Simulation summary

ordered Mg0.5Zn0.5S0.5Se0.5 (Pmm2), +1.6% equibiaxial strain in (010)
functional: DFT (PBEsol)
longest Se bond length in the first coordination shell: 2.560 Å
perpendicular strain ε⊥ along the (010) normal: -1.299 %

Hf1 Mo1 N2 (P-6m2)
functional: DFT (PBEsol)
Debye temperature ΘD from the average sound velocity: 508.0 K

gallium arsenide
functional: PET-OMat-S (machine-learned potential)
mean atomic volume: 24 Å³/atom
observed: volume = 22.59 Å³/atom (diffraction)

wurtzite boron nitride
functional: DFT (PBEsol)
remark: without LO-TO splitting
highest phonon wavenumber at q = 0 (without LO–TO splitting): 1117 cm^-1
observed: BN (hexagonal, AA' stacking, P63/mmc): highest zone-centre phonon = 1366 cm⁻¹ (Raman spectroscopy)

rock-salt SrS (Fm-3m)
functional: DFT (PBEsol)
unit-cell parameter a: 5.968 Å
ρ_calc: 3.739 g/cm^3
average nearest-neighbor distance ⟨dNN⟩: 2.984 Å
observed: a = 6.02 Å (298 K), density = 3.7 g/cm³ (cubic, 288 K)

CsCl-type ruthenium aluminide, at 3 GPa
functional: PET-OMAD-S (machine-learned potential)
remark: without LO-TO splitting
highest phonon wavenumber at q = 0 (without LO–TO splitting): 326 cm^-1

Hf1 Pd1 Si1 (F-43m)
functional: rev-vdW-DF2
ΔEf: -0.7 eV atom⁻¹

zinc blende ZnS (F-43m)
functional: Stillinger-Weber (force field)
mean atomic volume: 20 Å³/atom
observed: volume = 19.78 Å³/atom (diffraction)

C2 Hf1 Si1 (P3m1)
functional: r2SCAN meta-GGA
conduction-band effective mass: 0.35 m_e

Nb2 Ru3 Ti1 (P4/mmm)
functional: DFT (PBE)
computed band gap: 0.0 eV

hexagonal La2O2S (P-3m1), at 4 GPa
functional: DFT (PBEsol)
single-crystal elastic constant C13: 88.47 GPa
single-crystal elastic constant C33: 183.6 GPa
single-crystal elastic constant C44: 72.43 GPa
Poisson's ratio (Hill): 0.303
vL (polycrystal): 5.741 km s⁻¹
transverse wave speed cT in a polycrystalline solid: 3.053 km s⁻¹

titanium nitride
functional: DFT (PBEsol)
λe-ph: 0.671
mean free path of electrons at 300 K: 4.350 nm

Al1 B1 P2 (P-4m2)
functional: DFT-LDA
computed band gap: 0.5 eV

TaGe (P63/mmc)
functional: optB88-vdW
D(E) averaged from about 0.2 eV below to about 0.2 eV above EF: 0.904 states/eV per atom
average band velocity magnitude at EF: 3.732 10⁵ m/s

C3 Nb2 Zr1 (P-3m1)
functional: DFT (PBEsol)
phonon-limited basal-plane resistivity at 300 K: 22.73 μΩ cm
phonon contribution to the c-axis resistivity at 300 K: 22.13 μΩ cm
λe-ph: 0.617
mean free path of electrons at 300 K: 5.138 nm

2H-YCuO2
functional: HSE06 hybrid DFT
computed minimum direct band gap: 3.733 eV

hexagonal Na3Sb (P63/mmc), +1% biaxial strain in the (0001) plane
functional: rSCAN
harmonic mean of the directional hole effective masses: 0.303 m_e
strain energy per atom: 1.017 meV atom⁻¹
mean in-plane normal stress in the tension-positive convention: 0.551 GPa

cadmium oxide (Fm-3m), at 6 GPa
functional: DFT (PBE)
mean atomic volume: 13 Å³/atom
observed: CdO (Fm-3m) at ambient pressure: volume = 12.95 Å³/atom (diffraction)

Al1 Ga1 In1 P3 (P3m1)
functional: GW (G₀W₀@PBE)
computed band gap: 1.8 eV

B1 Pb1 Sc3 (Pm-3m)
functional: LAK
mean atomic volume: 21 Å³/atom
observed: volume = 19.75 Å³/atom (diffraction)

zinc-blende GaP (F-43m), on the lattice of AlP
functional: GW (G₀W₀@PBE)
computed minimum direct band gap: 2.628 eV
observed: unstrained GaP (zincblende, F-43m): smallest direct gap = 2.8 eV (0 K)

ScAlGaN3 (P3m1)
functional: DFT (PBEsol)
single-crystal elastic constant C13: 93.89 GPa
single-crystal elastic constant C33: 504.9 GPa
single-crystal elastic constant C44: 118.4 GPa
Poisson's ratio (Hill): 0.244
vL (polycrystal): 8.946 km s⁻¹
transverse wave speed cT in a polycrystalline solid: 5.203 km s⁻¹

W3Mo (Pm-3m)
functional: DFT (PBE)
mean atomic volume: 16 Å³/atom

La1 Ni2 Si2 (I4/mmm)
functional: MACE-MPA-0 (machine-learned potential)
ΔEf: -0.8 eV atom⁻¹